Calculated properties

compound, symmetry, system, theory, remark, ionization potential [eV], experiment
columbite TiO2, -, "(001)-oriented surface, 7.4 Å thick", DFT-PBE, -, 6.63, "TiO2 (P42/mnm): ionisation energy = 7.36 eV (single crystal, (001) face, photoelectron spectroscopy)"
zinc-blende GaP, F-43m, "(110)-oriented surface, 3.8 Å thick", PBE+D3, -, 5.69, ionisation energy = 6.01 eV ((110) face)
ordered In0.5Ga0.5N, P3m1, "(11-20)-oriented surface, 6.7 Å thick", WC, -, 5.47, -
Cr3InO4Cl4, Fmm2, "ultrathin sheet, 2-layer-thick film", rev-vdW-DF2, doubtful, 5.52, -
MgCdZn2S4, P3m1, "(11-20) surface, 5.9 Å film", DFT-PBEsol, -, 6.12, -
anatase HfO2, I41/amd, "(001) surface, 13.2 Å film", DFT-PBEsol, -, 5.97, -
Al2GaAs3, I-4m2, "(100)-oriented surface, 4.1 Å thick", HSE06@PBE, -, 5.92, -
Hf3S5Te, R3, "ultrathin sheet, 2-layer-thick film", DFT (LDA), doubtful, 5.86, -
CuLaOSe, P4/nmm, "(100)-oriented surface, 8.0 Å thick", vdW-DF-C09, -, 3.79, -
GeSb2Se2Te2, R3m, "ultrathin sheet, 2-layer-thick film", rev-vdW-DF2, doubtful, 5.24, -
wurtzite MgTe, -, "(10-10)-oriented surface, 7.9 Å thick", DFT-PBE, -, 5.87, -
ordered Hg0.5Cd0.5Se0.5Te0.5, R3m, "(11-20)-oriented surface, 9.1 Å thick", PBE+D3, -, 5.26, -
ordered ZnS0.75Se0.25, P3m1, "(11-20)-oriented surface, 3.8 Å thick", revPBE, -, 6.00, -
ordered Sn0.75Si0.25S2, -, "neutral antisite silicon on the tin sublattice (site 1 of 2) in a sheet, 24-site supercell", DFT-PBEsol, -, 6.59, -
PtCs2C2, P-3m1, "(11-20)-oriented surface, 5.6 Å thick", DFT-PBEsol, -, 1.31, -
PtSnS4, -, ultrathin sheet, DFT-PBEsol, -, 6.04, -